[DFT-LDA] WCo₂Ni₂Si₇ (space group R3m), +1% biaxial strain parallel to (0001): mean density of states in a window of roughly ±0.4 eV centred on EF = 0.350 states/eV per atom
[PBEsol0] InAlP2 (space group P-4m2), -1% biaxial strain in the (001) plane: theoretical VBM–CBM gap = 2.80 eV; vs measured: Al0.5In0.5P (alloy, F-43m): smallest direct gap 2.69 eV (film, 5 K)
[GGA-PBEsol] In4TeSe2S (space group Fmm2): lowest zone-center optical phonon frequency (negative if imaginary) = -35.49 cm-1
[PET-OMat-S (machine-learned potential)] PtPdSi₄ (space group R3̄m): ΔEf = -0.18 eV/atom
[GGA-PBEsol] ordered In₀.₅Ga₀.₅AlO₃ (space group R3), uniaxial [0001] strain of +1.2%: lattice parameter a = 5.010 Å, cell parameter along the c axis = 13.50 Å, mass per unit volume = 5.678 g/cm^3, mean nearest-neighbor separation = 1.913 Å, d_min(In–first shell) = 2.076 Å, longest In bond length in the first coordination shell = 2.286 Å
[PET-MAD-S 1.6 (machine-learned potential)] ordered Cd₀.₄Hg₀.₂Zn₀.₄S (space group Cm), uniaxial [010] strain of +1%: volume = 23.1 Å^3/atom
[GGA-PBE] B2 RuAl (space group Pm3̄m), +1% biaxial strain parallel to (111): mean density of states in a window of roughly ±0.2 eV centred on EF = 0.807 states/eV per atom, avg. Fermi velocity vF = 5.472 10⁵ m/s, E_strained − E_unstrained = 3.566 meV/atom, direction-averaged in-plane stress σip (positive for tension) = 3.988 GPa
[GGA-PBE] HfSnTe₄ (space group I4̄), -2.4% biaxial strain parallel to (001) (remark: doubtful: the gap is so narrow that the bands may be inverted): mh* (harmonic average over directions) = 0.465 m0
[AM05] MnPd₂Sb (space group P4/mmm), opposite spins on successive (100) layers (remark: doubtful: it includes the strain energy of another functional's geometry): energy relative to the FM-initialized state = -50.20 meV per Mn atom
[PET-OMAD-S (machine-learned potential)] Na₂Ca₃Te₄ (space group P4̄3m): G_Hill = 4.66 GPa, Young's modulus E in the Hill approximation = 12.88 GPa, elastic constant C11 = 26.04 GPa, elastic constant C12 = 14.43 GPa, elastic constant C44 = 4.02 GPa
[GGA-PBEsol] rhombohedral GeTe: volume = 26.2 Å^3/atom; vs measured: GeTe (Fm-3m): volume 27.16 Å³/atom (diffraction)
[rev-vdW-DF2] CoTe₂ (space group P6₃/mmc): mass per unit volume = 7.519 g/cm^3, mean nearest-neighbor separation = 2.570 Å, lattice parameter a = 3.621 Å, cell parameter along the c axis = 12.22 Å, closest interatomic contact involving cobalt = 2.570 Å; vs measured: CoTe2 (marcasite, Pnnm): density 8 g/cm³ (from X-ray cell)
[MACE-MPA-0 (machine-learned potential)] CuAlOSe (space group Pmm2) (remark: doubtful: it includes the strain energy of another functional's geometry): ΔEf = -0.89 eV/atom
[HSE06@PBE] InGaS₃ (space group R32), +0.8% biaxial strain parallel to (0001): theoretical direct gap Eg,dir = 1.493 eV; vs measured: unstrained InGaS3 (P61): band gap 2.73 eV (imaging spectroscopic ellipsometry)
[GGA-PBE] GeSiN₂O (space group Cm), uniaxial [100] strain of -0.5% (remark: doubtful): mh* (harmonic average over directions) = 2.857 m0
[PET-MAD-S 1.6 (machine-learned potential)] BaLu2Hf (space group P-6m2): volume = 30.3 Å^3/atom
[GGA-PBEsol] La₂ZnPbSi₂ (space group Imm2), keeping the La₂HgPbSi₂ lattice: theoretical VBM–CBM gap = 0.00 eV
[GGA-PBEsol] ordered PbS₀.₅Te₀.₅ (space group R3̄m), +0.5% biaxial strain parallel to (112̄0): lattice strain Δd/d0 of the (112̄0) planes = -0.372 %
[SevenNet-0 (machine-learned potential)] InAgO (space group C2/c): volume = 20.2 Å^3/atom
[PET-MAD-S 1.6 (machine-learned potential)] ScSbGe2Te2 (space group P4mm), +0.5% biaxial strain in the (001) plane: E_strained − E_unstrained = 0.252 meV/atom, direction-averaged in-plane stress σip (positive for tension) = 0.328 GPa
[GGA-PBE] 15R-ZnS, ε_biax = -3% in the (0001) plane, all other strains zero: me* = 0.18 m0; vs measured: unstrained ZnS (phase not stated): electron mass 0.28 m_e (at Γ)
[GGA-PBE] scheelite SrWO4 (space group I41/a), at 2 GPa: volume change = -2.926 %
[PET-OMat-S (machine-learned potential)] FePtNi₃ (space group I4mm), +1% biaxial strain parallel to (001): E_strained − E_unstrained = 1.510 meV/atom, direction-averaged in-plane stress σip (positive for tension) = 1.951 GPa
[PET-OMat-S (machine-learned potential)] La₂Si₂O₇ (space group P2₁/m), +1.5% biaxial strain parallel to (001): volume = 15.4 Å^3/atom; vs measured: unstrained La2Si2O7 (P-1): volume 13.17 Å³/atom (diffraction)
[MACE-MPA-0 (machine-learned potential)] ordered CsCl₀.₆Br₀.₄ (space group Cmmm), uniaxial [010] strain of -1%: volume = 39.0 Å^3/atom
[GGA-PBE] ordered NbAs₀.₂₅P₀.₇₅ (space group C2), +1.5% biaxial strain parallel to (001): volume = 16.8 Å^3/atom
[SCAN] K2WAgBr6 (space group Fm-3m): mean density of states in a window of roughly ±0.2 eV centred on EF = 1.215 states/eV per atom
[GGA-PBE] Cu₂O (space group Pn3̄m), under 6 GPa: theoretical direct gap Eg,dir = 0.638 eV; vs measured: Cu2O (Pn-3m) at ambient pressure: band gap 2.17 eV (300 K, direct)
[GFN1-xTB (tight binding)] ordered Ge₀.₂Si₀.₈C (space group P3m1), +0.5% biaxial strain parallel to (0001): mh* (harmonic average over directions) = 0.906 m0, E_strained − E_unstrained = 0.844 meV/atom, direction-averaged in-plane stress σip (positive for tension) = 2.340 GPa
[r2SCAN meta-GGA] NaBr (space group P6₃/mmc), wurtzite-type initial configuration: energy relative to the CsCl-type phase = -107.2 meV/atom
[r2SCAN+D3(BJ)] Al₃N₂P (space group Amm2): mass per unit volume = 2.137 g/cm^3, mean nearest-neighbor separation = 1.928 Å, lattice parameter a = 7.272 Å, unit-cell edge length b = 3.351 Å, cell parameter along the c axis = 17.85 Å, average first-shell bond length around the Al site = 1.941 Å
[PET-OMat-S+D3(BJ) (machine-learned potential)] Li₂GeS₃ (space group Cc) (remark: without LO-TO splitting): maximum zone-center phonon frequency (no LO-TO splitting) = 435 cm-1